DFT results

AuPd2Zr (I4/mmm) / PBEsol (remark: without LO-TO splitting) / maximum zone-center phonon frequency (no LO-TO splitting) 182 cm⁻¹
Pb5S6Sn (P-3m1) / PBEsol / atomic volume 25.3 Å³/atom
O8SnTi3 (C222) / LAK (remark: doubtful: it includes the strain energy of another functional's geometry) / formation energy referenced to the I41/amd phases of TiO2 and SnO2 16.52 meV atom⁻¹
alpha′-Ga2S3 (Cc), under 2 GPa pressure / LDA / atomic volume 19.7 Å³/atom [lab value: Ga2S3 (Cc) at ambient pressure: volume = 21.34 Å³/atom (294 K, diffraction)]
Ag2BaCaSn2 (Imm2) / LDA / calculated bandgap 0.00 eV
Al2GaN3 (Immm), under 6 GPa pressure / r²SCAN / atomic volume 8.4 Å³/atom
B2Ga2P3Sb (R3m) / r²SCAN / lowest zone-centre optic mode frequency (negative when imaginary) 72.30 cm⁻¹ / average lattice thermal conductivity at 300 K 32.28 W/m·K / phonon thermal conductivity perpendicular to the c-axis at 300 K 37.30 W/m·K / isotropic average of the lattice thermal conductivity tensor at 300 K in the absence of isotopic disorder 33.79 W/m·K
SrPt2As2 (I4/mmm) / r²SCAN / formation energy per atom -0.81 eV per atom
In2STe2 (I41md) / HSE06 / formation energy per atom -0.46 eV per atom
Nb2V (Cmmm) / MS1 / electronic DOS in a window of about ±0.2 eV centered on the Fermi energy 1.573 states/eV per atom
Al2MoPt3 (P4/mmm), in the MoRh3Al2 lattice / r²SCAN / ⟨dNN⟩ 2.585 Å / avg. 1NN shell distance (Pt site) 2.745 Å
rock-salt CdS (Fm-3m), +1% strain along the [110] axis, no transverse cell relaxation / PET-MAD-S 1.6+D3(BJ) (machine-learned potential) / energy difference ΔE with respect to the unstrained lattice 0.783 meV atom⁻¹ / longitudinal stress in uniaxial tension (+) or compression (−) 1.275 GPa
Mo4Nb2W3 (P-3m1), (0001)-plane biaxial strain: +0.5% / r²SCAN / atomic volume 16.3 Å³/atom
MgO4S (I-4) / PBEsol / formation energy per atom -2.01 eV per atom [lab value: MgO4S (phase not stated): formation enthalpy = -1278 kJ/mol (298 K)]
Pb6SSeTe4 (C2/m) / PBEsol (remark: doubtful) / electron effective mass m* 0.12 m_e
CaYCu2Ga4 (Amm2) / r2SCAN+SOC / electronic DOS in a window of about ±0.2 eV centered on the Fermi energy 0.268 states/eV per atom
BCu2InSe4 (I-4) / SevenNet-l3i5+D3(BJ) (machine-learned potential) / C44 26.28 GPa / Voigt-Reuss-Hill Poisson ratio ν_VRH 0.364 / longitudinal sound speed in the polycrystalline material 4.136 km/s / speed of sound (shear waves, polycrystal) 1.913 km/s / ΘD (elastic) 234.6 K
H3Na2Rb (Immm), under uniaxial strain of -0.75% in the [001] direction / PBEsol / lowest zone-centre optic mode frequency (negative when imaginary) 74.61 cm⁻¹
Pt4S3Se5 (P3m1), (0001)-plane biaxial strain: +3% / rVV10 / atomic volume 20.9 Å³/atom
Mg2CdI6 (C2/m) / rVV10 / atomic volume 35.5 Å³/atom
NbTiZn2 (P4/mmm), under uniaxial strain of -2% in the [100] direction / PBEsol / atomic volume 15.0 Å³/atom
Mo2S4Se2Ti (P-3m1) / rVV10 / C33 50.11 GPa / C44 14.48 GPa / Voigt-Reuss-Hill Poisson ratio ν_VRH 0.240
CaGa4O10Pb3 (P1) / PBEsol / lowest zone-centre optic mode frequency (negative when imaginary) 46.12 cm⁻¹
CaMnO6Si2 (R-3) / rigid-ion Morse (force field) / atomic volume 12.2 Å³/atom [lab value: CaMnO6Si2 (C2/c): volume = 11.65 Å³/atom (diffraction)]